Simulation summary

| Crystal | Space group | System | Method | Remark | Atomic volume [Å³ per atom] | measured |
|---|---|---|---|---|---|---|
| BaSrZr₂O₆ | Pmm2 | - | vdW-DF-cx | doubtful | 15 | - |
| beta-Ta | P42/mnm | - | EAM (force field) | - | 18 | Ta (P-421m): volume 18.41 Å³/atom (diffraction) |
| AlGaN₂ | P3m1 | biaxial ε_∥ = -2%, (112̄0) plane | r2SCAN+rVV10 | - | 11 | - |
| Sr2NdNi3O8 | P4/mmm | - | PBE+U | - | 13 | - |